Computed values

compound & symmetry & method & energy of Mn²⁺'s emission [eV] \\
\hline
CaKCl3 & Cmcm, No. 63 & a hybrid's calculation of manganese's light (HSE06 ΔSCF on r2SCAN+U's structure, scaled to measurement) & 2.13 \\